According to DFT (PBE), F1 O7 Sb3 (Cmmm, #65) (biaxially strained by -1% in the (010) plane) has a D(E) averaged from about 0.4 eV below to about 0.4 eV above EF of 0.056 states/eV per atom, an E_strained − E_unstrained of 3.900 meV/atom and a direction-averaged in-plane stress σip (positive for tension) of -4.661 GPa.

As measured, HfO2 (P21/c) has a volume of 11.53 Å³/atom (diffraction). According to DFT (PBE), monoclinic HfO2 (P21/c) has a V/N of 11.8 Å^3/atom.

According to WC, CdSc2S4 (I-4) has a Voigt–Reuss–Hill shear modulus of 8.89 GPa, a Young's modulus (Voigt–Reuss–Hill average) of 23.88 GPa, an elastic stiffness c11 of 29.79 GPa, an elastic stiffness c12 of 22.28 GPa and an elastic stiffness c13 of 22.31 GPa.

When S1 Sn1 (Pnma) is measured, the bulk modulus is 36.6 GPa (synchrotron powder XRD under pressure). At the r2SCAN meta-GGA level, S1 Sn1 (Fm3̄m, #225) (with the lattice vectors of SnSe) shows a bulk elastic modulus of 37 GPa.

According to mBJ, N2 S1 Th2 (I4/mmm, #139) (remark: doubtful) has a reciprocal of the direction-averaged inverse hole effective mass of 1.004 mₑ.

According to PBE+D3(BJ), WMoS4 (P-6m2) (at 1 GPa) has a volume strain εV of -1.784 %.

At the SevenNet-l3i5 (machine-learned potential) level, Al1 Ga6 N7 (C2/m, #12) (remark: without LO-TO splitting) shows a highest optical phonon frequency at Γ of 620 cm⁻¹.

In the lab, CsCdBr3 (Pm-3m) shows a = 5.33 Å (diffraction). In the lab, CsCdBr3 (hexagonal, P63/mmc) shows a density of 4.77 g/cm³. According to r2SCAN meta-GGA, cubic perovskite CsCdBr3 (Pm-3m) has a crystallographic density Dx of 4.714 g cm⁻³, a mean NN distance of 3.004 Å, a unit-cell parameter a of 5.549 Å and a mean distance d_avg of the 6 nearest atoms from the Cd site of 2.774 Å.

According to DFT (PBEsol), Al1 Ga1 N5 Sc3 (Cm, #8) has a V/N of 10.3 Å^3/atom.

At the DFT (PBEsol) level, Hg1 S2 Zn1 (P3m1, #156) (-1.6% uniaxial strain parallel to [0001]) shows a calculated minimum direct band gap of 0.324 eV.

At the DFT (PBEsol) level, Ge1 O4 Ti1 (P2₁/c, #14) (remark: without LO-TO splitting) shows a highest optical phonon frequency at Γ of 795 cm⁻¹.

At the DFT (PBEsol) level, Br7 Ca4 I1 (Cm, #8) shows a reciprocal of the direction-averaged inverse hole effective mass of 1.491 mₑ.